With r2SCAN+rVV10, we obtain for Ge2Te (P21/m) a mean atomic volume of 28 Å^3/atom.

Calculations on substitutional Ga on the Pt site (Ga_Pt) (site 2 of 3) in Ca2Pt4ZnSi3 (P-4m2) (1 of 16 replaced) with DFT (PBEsol) (remark: doubtful) yield a substitutional energy of 1.1 eV.

With DFT (PBEsol), we obtain for a neutral vacancy on the Cs sublattice (V_Cs) (6-fold site) in Cs3AgF4 (Immm) (32-atom supercell, elemental reference states) an energy of formation of 3.5 eV.

Calculations on the CaIrGa3 (100) surface (I4mm) (6.3 Å thick film) with hybrid DFT (HSE06) yield a DOS near EF (about ±0.2 eV) of 0.417 states/eV per atom.

Calculations on a sheet of boron monoselenide (BSe) (R3m) (4L) with rVV10 (remark: doubtful) yield a VBM depth below vacuum of 5.3 eV.

With vdW-DF3-opt2, we obtain for the Y3PdIn2Al3 (10-10) surface (P-62m) (18.5 Å thick film) a DOS near EF (about ±0.2 eV) of 0.535 states/eV per atom.

Calculations on substitutional In on the Nb site (In_Nb) (6-fold site) in Nb3B2 (P4/mbm) (1 of 18 replaced) with hybrid DFT (HSE06) yield a DOS near EF (about ±0.4 eV) of 0.276 states/eV per atom.

Calculations on the (010) surface of Cs2PbSbH (P21/m) (11.6 Å film) with DFT (PBEsol) yield a γ_surf of 0.3 J/m^2.

With r2SCAN+D4, we obtain for a neutral vacancy on the Hg sublattice (V_Hg) (site 4 of 4) in Hg2Zn2SeTe3 (Pm) (32-atom simulation cell) a theoretical E_gap (HOMO-LUMO) of 0.000 eV.

With hybrid DFT (HSE06), we obtain for the (001) surface of MgBi2O6 (P42/mnm) (4.9 Å film) a theoretical band gap of 2.3 eV. In the lab, MgBi2O6 (P42/mnm) shows an optical gap of 1.8 eV (at an unstated temperature, on a degenerate n-type polycrystal).

With BLYP, we obtain for Hf2TiPt2NiAl3 (Amm2) a mean atomic volume of 17 Å^3/atom.

With DFT (PBEsol), we obtain for the Ag2CuSnSe4 (100) surface (I-4) (11.7 Å thick film) a work function Φ of 5.1 eV.

Calculations on VTaO4 (I-4m2) with WC yield a DOS near EF (about ±0.4 eV) of 0.464 states/eV per atom, a spin polarization near EF of 92.41 % and a maximum site-projected spin moment of 1.798 Bohr magnetons.

Calculations on substitutional Sn on the Ga site (Sn_Ga) (next to 1 Ga and 3 Te) in a sheet of Ga2TeS (1 of 18 replaced) with DFT (r2SCAN) yield a substitutional energy of 1.6 eV.

Calculations on the Ti2Pd2AlSb (110) surface (I-42d) (8.5 Å thick film) with DFT-LDA yield a work function Φ of 4.0 eV.

Calculations on the (001) surface of FeTeO3F (P21/c) (18.5 Å film) with DFT (r2SCAN) (remark: not the ground state) yield a VBM depth below vacuum of 5.8 eV.

With DFT (r2SCAN), we obtain for Zr3Ti3CoSe2 (P-62m) a mean atomic volume of 17 Å^3/atom.

With DFT (r2SCAN), we obtain for Sc5GeTe5 (C2/m) a mean atomic volume of 27 Å^3/atom.

With BEEF-vdW, we obtain for Sr2CaLaTe4 (P2/m) a ΔHf of -1.7 eV/atom.

With HSEsol, we obtain for the YAgSe2 (001) surface (P-421m) (12.8 Å thick film) an electron affinity χ of 3.5 eV.

Calculations on the SrAgCu2 (11-20) surface (R3m) (6.4 Å thick film) with DFT (PBEsol) yield a γ_surf of 1.0 J/m^2.

Calculations on V substituting for Mn in HfMnPd6 (P63/mmc) (1 in 4) with DFT (PBEsol) yield a DOS near EF (about ±0.4 eV) of 0.590 states/eV per atom, a spin polarization near EF of 24.44 %, a total spin magnetic moment of the cell of 12.29 Bohr magnetons and a maximum site-projected spin moment of 3.943 Bohr magnetons.

With HISS, we obtain for substitutional P on the C site (P_C) (next to 3 Hf and 3 W) in Hf2WTiC4 (R3m) (1 of 16 replaced) a DOS near EF (about ±0.4 eV) of 0.130 states/eV per atom.

With DFT (r2SCAN), we obtain for Ga substituting for Zn (site 5 of 7) in CdZn7Te8 (P3m1) (1 in 21) (remark: doubtful) a total spin magnetic moment of the cell of 0.250 Bohr magnetons and a maximum site-projected spin moment of 0.062 Bohr magnetons.

With DFT (r2SCAN), we obtain for Rb2MnI6 (Fm-3m) a unit-cell parameter a of 11.34 Å, a ρ_calc of 4.492 g/cm3, an average nearest-neighbour interatomic distance of 3.007 Å and a closest atom–atom distance of 2.719 Å.

Calculations on the AgPSe (100) surface (Pnma) (6.1 Å thick film) with DFT (PBEsol) yield a work function Φ of 4.6 eV.

With DFT (r2SCAN), we obtain for substitutional Ca on the La site (Ca_La) in MgLa2GeO6 (R-3) (1 of 8 replaced) a substitutional energy of 4.0 eV.

With r2SCAN+rVV10, we obtain for a neutral vacancy on the N sublattice (V_N) (site 1 of 2) in In3NP2 (Cm) (36-atom supercell, elemental reference states) an energy of formation of 1.3 eV.

With DFT-LDA, we obtain for the In2Ga3N3As2 (010) surface (Cm) (7.2 Å thick film) a VBM depth below vacuum of 5.3 eV.

Calculations on substitutional Hf on the Zr site (Hf_Zr) in ZrNi2Al5 (C2/m) (1 of 4 replaced) with PBEsol+DMFT yield a largest long-lived d-shell local moment in the paramagnetic state of 0.029 Bohr magnetons and a max. d-shell μ_inst of 0.924 Bohr magnetons.

Calculations on a neutral vacancy on the C sublattice (v_C) in V4InAlC2 (P-6m2) (32-atom simulation cell) with hybrid DFT (HSE06) yield a DOS near EF (about ±0.4 eV) of 0.451 states/eV per atom.

With DFT-LDA, we obtain for substitutional Fe on the Rh site (Fe_Rh) in V6RhPt (Pm-3) (1 of 4 replaced) a DOS near EF (about ±0.4 eV) of 1.110 states/eV per atom.